When CsRb$_{2}$Br$_{3}$F$_{6}$ (C2/m) is calculated with DFT-r2SCAN, the electron effective mass is 1.17 m_e.

When BaPdTe$_{2}$ (I-4m2) is calculated with SCAN+rVV10, the enthalpy of formation is -1.12 eV/atom.

When WCo5 (P-62m) is calculated with EAM (force field), the lowest optical phonon frequency at Γ (imaginary shown as negative) is 114.4 cm⁻¹.

When Ba$_{2}$SiGeO$_{6}$ (Fm-3m) is calculated with DFT-PBEsol, the mean atomic volume is 11.3 Å^3/atom.

When 4H-SnS2 (P63mc) is calculated with sX-LDA, the computed min. direct gap is 2.038 eV. In experiments on SnS2 (P-3m1), the smallest direct gap is 2.88 eV (optical measurement).

We ran SCAN on Y$_{3}$CuSi$_{2}$Al$_{3}$ (P-62m) and found that its enthalpy of formation is -0.71 eV/atom.

We ran DFT-PBEsol on Cd6TeS4Se (Cm) (remark: without LO-TO splitting) and found that its maximum zone-center phonon frequency (no LO-TO splitting) is 286 cm⁻¹.

We ran DFT-HSE06 on Sr$_{3}$Se$_{2}$Te (P-3m1) and found that its computed electronic band gap is 2.57 eV.